DFT results

PBE+D3(BJ) gives WTaS₄ (P6̄m2, no. 187) a bulk modulus of 63 GPa. MACE-MPA-0 (machine-learned potential) predicts that FeRuBi₂O₆ (R3, no. 146) (+1.2% [0001] uniaxial strain) has a volume of 13.1 Å³/atom. When MnTe (NiAs type, P63/mmc) is measured, the ordered moment is 5 μB (for Mn). PBEsol+U predicts that MnTe (R3̄m, no. 166) has a largest spin moment on one atom of 4.564 μB. When unstrained LiIO3 (P63) is measured, the static permittivity is 6.6 (for longitudinal-wave transducer element). GGA-PBEsol gives hexagonal LiIO₃ (+3% [0001] uniaxial strain) a static dielectric constant of 8.6. GGA-PBE gives InLi₃ (Fm3̄m, no. 225) (-3% [110] uniaxial strain) a volume of 18.2 Å³/atom. GLLB-SC gives Ga₃P₂As (P3m1, no. 156) a calculated smallest direct gap of 2.155 eV. WC gives Sn₂Au₃Ag₃ (Pm, no. 6) a calculated band gap of 0.00 eV. GGA-PBE predicts that GaInPSb (R3m, no. 160) has a volume of 28.1 Å³/atom. GGA-PBE gives Ga4PBi2Sb (I-42m) (+4.5% uniaxial strain along [001]) a volume of 29.6 Å³/atom. GGA-PBE gives HfZrTi2O8 (P2) a formation energy of -3.22 eV/atom. DFT-LDA predicts that Sn₃SiO₈ (Immm, no. 71) has an electron effective mass of 0.21 m_e. GGA-PBEsol gives a two-dimensional structure of AlCl₃ (biaxial strain ε∥ = +1%) an electron affinity of 2.34 eV. optB88-vdW predicts that Hf4Se7Te (Cm) has a formation energy of -1.39 eV/atom. DFT-LDA gives cubic SnSrO₃ (4 GPa) an electron effective mass of 0.21 m_e. HSE06 hybrid DFT predicts that MnSe (R-3m) (-1% biaxial strain in the (0001) plane) has a magnetic moment of 0.00 μB/atom. r2SCAN meta-GGA predicts that HfWCSi (R3m, no. 160) has a mean Fermi velocity of 3.815 10⁵ m/s. PBEsol+D3(BJ) gives AlInPSb (P4̄m2, no. 115) (remark: without LO-TO splitting) a highest zone-center phonon of 386 cm-1. HSE06@PBE gives AgBiSCl2 (Cmcm) a calculated smallest direct gap of 2.180 eV. GGA-PBEsol gives Nb₂O₅ (Pmm2, no. 25) ((010) biaxial strain, ε∥ = +1.6%, ε⊥ = 0) a mean distance to the nearest neighbour of 1.928 Å, a shortest distance from O to its first shell of neighbours of 1.882 Å and a longest distance from O to its first shell of neighbours of 2.122 Å. LAK predicts that GeTe (P6₃/mmc, no. 194) (remark: doubtful) has a density of states within about 0.2 eV of the Fermi level of 0.106 states/eV per atom. GGA-PBE gives SnZrSr₂O₆ (C2/m, no. 12) ((001) biaxial strain, ε∥ = +1.5%, ε⊥ = 0) a calculated band gap of 3.46 eV. HSE06 hybrid DFT predicts that Mo₂S₂SeTe (P3m1, no. 156) (-1% [112̄0] uniaxial strain) has a calculated band gap of 0.75 eV. As measured, RbH (Fm-3m) has a formation enthalpy of -52.3 kJ/mol (powder, tabulated standard enthalpy of formation). PET-OMat-S (machine-learned potential) gives rock salt RbH (Fm3̄m, no. 225) a formation energy of -0.18 eV/atom. GGA-PBEsol gives NbFeBa₂O₆ (P4/mmm, no. 123) ((001)-plane biaxial strain: +1.5%) a volume of 13.4 Å³/atom. Stillinger-Weber (force field) predicts that 4H-ZnS (P63mc) (+3% biaxial strain in the (0001) plane, other dimensions held) has an energy relative to the unstrained cell of 17.13 meV/atom and a mean in-plane stress, positive in tension of 4.568 GPa. SevenNet-0 (machine-learned potential) gives Au₂Sc (P6/mmm, no. 191) (3 GPa) (remark: without LO-TO splitting) a highest zone-center phonon of 140 cm-1. LAK gives NbZrSr₂O₆ (P4/mmm, no. 123) (4 GPa) a density of states within about 0.2 eV of the Fermi level of 0.235 states/eV per atom. HSE06 hybrid DFT gives AlTaO4 (Cmmm) (at 3 GPa) a calculated band gap of 3.42 eV. EAM (force field) gives Ni₂Pd₂Pt₃ (R3m, no. 160) a shear modulus (Hill average) of 58.89 GPa, a Young's modulus (Hill average) of 161.7 GPa, an elastic constant C11 of 307.0 GPa, an elastic constant C12 of 174.3 GPa, an elastic constant C13 of 159.5 GPa and an elastic constant C33 of 303.4 GPa. DFT-LDA predicts that ZrHfSrBaO₆ (Pmmm, no. 47) (remark: doubtful: it includes the strain energy of another functional's geometry) has a formation energy of -3.68 eV/atom. PET-MAD-S 1.6 (machine-learned potential) gives Ga₂InSb₃ (Imm2, no. 44) ((001)-plane biaxial strain: +2%) an energy relative to the unstrained cell of 5.157 meV/atom and a mean in-plane stress, positive in tension of 1.321 GPa. GGA-PBE predicts that Sn₃Si₂C₃ (P3m1, no. 156) has a density of states within about 0.2 eV of the Fermi level of 0.253 states/eV per atom.